| crystal | space group | case | method | remark | result | observed |
|---|---|---|---|---|---|---|
| W3GaC2 | P63/mmc | under biaxial strain of -2.4% in the (0001) plane, other dimensions fixed | SCAN | - | N(E) within ~0.4 eV of E_F 0.581 states/eV per atom | - |
| HfCrIr6 | P4/mmm | same cell size and shape as HfCrPt6 | WC | - | N(E) within ~0.2 eV of E_F 0.697 states/eV per atom; near-E_F spin polarization 27.45 %; largest single-site spin moment (m_max) 1.240 μ_B | - |
| Cs4BiAsO5 | Cm | - | r2SCAN meta-GGA | doubtful | hole eff. mass (directional harmonic avg.) 3.812 m_e | - |
| C10H8Cl2CuI2N2 | P-1 | uniaxial strain ε = +0.5% along [100] | HSEsol | - | computed electronic band gap 2.86 eV | - |
| SrAu3Ga | P4/nmm | - | SevenNet-0 (machine-learned potential) | without LO-TO splitting | ω_max(Γ) 204 1/cm | - |
| Y10CdAg | I4/mmm | - | HSE06 hybrid DFT | - | computed electronic band gap 0.00 eV | - |
| TaN | P63/mmc | - | r2SCAN meta-GGA | doubtful | atomic volume 10.6 Å3/atom | volume = 9.89 Å³/atom (diffraction) |
| Fe3Si4 | C2/m | spin-unpolarized | DFT-LDA | - | computed electronic band gap 0.00 eV | - |
| CuAgNiSn2 | P3m1 | - | r2SCAN meta-GGA | - | atomic volume 17.6 Å3/atom | - |
| VNi2Si | P21/m | under 20 GPa | MS2 | - | N(E) within ~0.2 eV of E_F 0.580 states/eV per atom | - |
| Ni2CuAl5 | Imm2 | - | r2SCAN meta-GGA | - | N(E) within ~0.2 eV of E_F 0.366 states/eV per atom | - |
| Sr4In2C | I41/amd | - | SOGGA | doubtful: it includes the strain energy of another functional's geometry | formation energy per atom 0.00 eV/atom | - |